First-principles data

Calculations on Co2 Fe2 Mn1 Pt1 in Cmmm with PET-OMat-S (machine-learned potential) yield a Hill-averaged shear modulus GH of 58.53 GPa, a VRH Young's modulus of 158.4 GPa, a VRH Poisson's ratio of 0.353, a polycrystalline longitudinal elastic wave velocity vl of 4.974 km/s, a S-wave velocity of the polycrystalline material of 2.371 km/s and a Debye temperature from elastic constants of 339.9 K.
Calculations on Au2Pt7 in P-31m with MACE-MPA-0 (machine-learned potential) yield a Hill-averaged shear modulus GH of 45.55 GPa, a VRH Young's modulus of 127.8 GPa, a C11 of 301.4 GPa, a C12 of 193.3 GPa, a C13 of 174.7 GPa and a C33 of 287.3 GPa.
With PET-OMat-S (machine-learned potential), we obtain for Ni5 Sn1 in Cmmm a Hill-averaged shear modulus GH of 64.74 GPa, a VRH Young's modulus of 173.0 GPa, a VRH Poisson's ratio of 0.336, a polycrystalline longitudinal elastic wave velocity vl of 5.287 km/s, a S-wave velocity of the polycrystalline material of 2.628 km/s and a Debye temperature from elastic constants of 381.7 K.
With PET-OMat-S (machine-learned potential), we obtain for Ni1 Si3 Ti1 in Cmmm a Hill-averaged shear modulus GH of 72.71 GPa, a VRH Young's modulus of 186.7 GPa, a VRH Poisson's ratio of 0.284, a polycrystalline longitudinal elastic wave velocity vl of 7.382 km/s, a S-wave velocity of the polycrystalline material of 4.054 km/s and a Debye temperature from elastic constants of 554.0 K.
With PET-OMat-S (machine-learned potential), we obtain for Ta2 Ti2 W3 in R-3m (at the lattice parameters of Ta₂W₃Mo₂) a Hill-averaged shear modulus GH of 34.48 GPa, a VRH Young's modulus of 97.84 GPa, a C11 of 246.6 GPa, a C12 of 176.2 GPa, a C13 of 179.2 GPa and a C33 of 248.0 GPa.
With SevenNet-0 (machine-learned potential), we obtain for Ir3 La2 Mn1 P4 in P-4m2 a Hill-averaged shear modulus GH of 22.74 GPa, a VRH Young's modulus of 63.50 GPa, a C11 of 144.5 GPa, a C12 of 110.4 GPa, a C13 of 78.41 GPa and a C33 of 114.4 GPa.
With EAM (force field), we obtain for Co2Pd2Pt3 in Imm2 a Hill-averaged shear modulus GH of 72.29 GPa, a VRH Young's modulus of 198.5 GPa, a VRH Poisson's ratio of 0.373, a polycrystalline longitudinal elastic wave velocity vl of 4.753 km/s, a S-wave velocity of the polycrystalline material of 2.139 km/s and a Debye temperature from elastic constants of 299.8 K.
In experiments on MgO (Fm-3m), the shear modulus is 130.3 GPa (periclase, 298 K), the Young's modulus is 300 GPa (cubic, polycrystal, 293 K), the C11 is 297 GPa (rocksalt, quoted experiment), the C12 is 96 GPa and the C44 is 155.8 GPa (293 K). With DFT (PBEsol), we obtain for MgO in Fm-3m a Hill-averaged shear modulus GH of 125.4 GPa, a VRH Young's modulus of 297.5 GPa, a C11 of 293.4 GPa, a C12 of 90.35 GPa and a C44 of 144.4 GPa.
Calculations on Ge1 Pb5 S3 Se3 in P4/mmm with PET-MAD-S 1.6 (machine-learned potential) yield a Hill-averaged shear modulus GH of 25.34 GPa, a VRH Young's modulus of 65.52 GPa, a C11 of 89.41 GPa, a C12 of 56.16 GPa, a C13 of 15.97 GPa and a C33 of 119.6 GPa.
With SevenNet-l3i5 (machine-learned potential), we obtain for TaCoNi2 in Pmmn a Hill-averaged shear modulus GH of 57.98 GPa, a VRH Young's modulus of 158.7 GPa, a total-energy difference E − E_Amm2 of 7.00 meV atom⁻¹, a VRH Poisson's ratio of 0.369, a polycrystalline longitudinal elastic wave velocity vl of 4.789 km/s and a S-wave velocity of the polycrystalline material of 2.183 km/s.
Calculations on Z-phase TaCrN in P4/nmm with PET-OMat-S (machine-learned potential) yield a Hill-averaged shear modulus GH of 161.6 GPa, a VRH Young's modulus of 411.6 GPa, a C11 of 542.3 GPa, a C12 of 283.9 GPa, a C13 of 148.1 GPa and a C33 of 508.9 GPa.
Calculations on Ag1 Ga1 O4 Zn2 in Ama2 with SevenNet-0 (machine-learned potential) yield a Hill-averaged shear modulus GH of 28.10 GPa, a VRH Young's modulus of 77.92 GPa, a max. Γ phonon freq. (computed cell) of 570.7 cm-1, an energy relative to the ordered I-42m structure of 40.34 meV atom⁻¹, a VRH Poisson's ratio of 0.386 and a polycrystalline longitudinal elastic wave velocity vl of 5.107 km/s.
Calculations on ordered Al₂Te₁.₅Se₁.₅ in Cm with MACE-MPA-0 (machine-learned potential) yield a Hill-averaged shear modulus GH of 15.07 GPa, a VRH Young's modulus of 38.02 GPa, a VRH Poisson's ratio of 0.262, a polycrystalline longitudinal elastic wave velocity vl of 3.451 km/s, a S-wave velocity of the polycrystalline material of 1.961 km/s and a Debye temperature from elastic constants of 207.0 K.
With SevenNet-0 (machine-learned potential), we obtain for In1 Mn1 Ni1 Rh1 in Pmmm a Hill-averaged shear modulus GH of 33.47 GPa, a VRH Young's modulus of 93.17 GPa, a VRH Poisson's ratio of 0.392, a polycrystalline longitudinal elastic wave velocity vl of 4.524 km/s, a S-wave velocity of the polycrystalline material of 1.909 km/s and a Debye temperature from elastic constants of 260.7 K.
Calculations on TiGe2O6 in P-31m (on the lattice of ZrGe2O6) with DFT (PBEsol) yield a Hill-averaged shear modulus GH of 109.5 GPa, a VRH Young's modulus of 266.4 GPa, a C11 of 323.6 GPa, a C12 of 117.6 GPa and a C13 of 73.89 GPa.
With SevenNet-l3i5 (machine-learned potential), we obtain for Cu2 Gd1 P2 in I4/mmm a Hill-averaged shear modulus GH of 22.57 GPa, a VRH Young's modulus of 63.31 GPa, a C11 of 199.1 GPa, a C12 of 71.38 GPa, a C13 of 92.41 GPa and a C33 of 107.8 GPa.
Calculations on Al1 Pt1 Tc1 Ti1 in F-43m with vdW-DF2 yield a Hill-averaged shear modulus GH of 96.43 GPa, a VRH Young's modulus of 245.6 GPa, a C11 of 311.3 GPa, a C12 of 115.6 GPa, a C44 of 95.51 GPa and a VRH Poisson's ratio of 0.274.
Calculations on Li1 O6 Os1 Y2 in P2₁/c with SevenNet-0 (machine-learned potential) yield a Hill-averaged shear modulus GH of 42.41 GPa, a VRH Young's modulus of 112.0 GPa, a VRH Poisson's ratio of 0.321, a polycrystalline longitudinal elastic wave velocity vl of 4.915 km/s, a S-wave velocity of the polycrystalline material of 2.524 km/s and a Debye temperature from elastic constants of 370.2 K.
With PET-OMat-S (machine-learned potential), we obtain for HfMn2Ni9 in I4/mmm (I4/mmm order with 67% unlike pairs) a Hill-averaged shear modulus GH of 86.19 GPa, a VRH Young's modulus of 221.3 GPa, a max. Γ phonon freq. (computed cell) of 288.5 cm-1, an energy relative to the ordered P4/mmm structure of 14.88 meV atom⁻¹, a VRH Poisson's ratio of 0.284 and a polycrystalline longitudinal elastic wave velocity vl of 5.454 km/s.
With SevenNet-0 (machine-learned potential), we obtain for Bi1 Pd8 Sn2 in C2/m a Hill-averaged shear modulus GH of 22.47 GPa, a VRH Young's modulus of 63.39 GPa, a VRH Poisson's ratio of 0.410, a polycrystalline longitudinal elastic wave velocity vl of 3.625 km/s, a S-wave velocity of the polycrystalline material of 1.414 km/s and a Debye temperature from elastic constants of 184.1 K.
Calculations on Ga2Al2P3Sb in Cm with MACE-MPA-0+D3(BJ) (machine-learned potential) yield a Hill-averaged shear modulus GH of 37.50 GPa, a VRH Young's modulus of 97.70 GPa, a VRH Poisson's ratio of 0.303, a calculated Vickers hardness (empirical relation) of 5.663 GPa, a polycrystalline longitudinal elastic wave velocity vl of 5.872 km/s and a S-wave velocity of the polycrystalline material of 3.124 km/s.
With EAM (force field), we obtain for Pd7 Ta1 in I4/mmm a Hill-averaged shear modulus GH of 30.39 GPa, a VRH Young's modulus of 86.22 GPa, a C11 of 180.0 GPa, a C12 of 168.8 GPa, a C13 of 174.1 GPa and a C33 of 207.2 GPa.
With SevenNet-0 (machine-learned potential), we obtain for Mn4 Ni5 Pt1 in C2/m a Hill-averaged shear modulus GH of 42.64 GPa, a VRH Young's modulus of 115.1 GPa, a VRH Poisson's ratio of 0.349, a polycrystalline longitudinal elastic wave velocity vl of 4.424 km/s, a S-wave velocity of the polycrystalline material of 2.129 km/s and a Debye temperature from elastic constants of 307.0 K.
Calculations on C3 Si1 Ti1 W1 in P3m1 with PET-OMat-S (machine-learned potential) yield a Hill-averaged shear modulus GH of 58.22 GPa, a VRH Young's modulus of 158.6 GPa, a C11 of 295.1 GPa, a C12 of 130.3 GPa, a C13 of 123.8 GPa and a C33 of 382.4 GPa.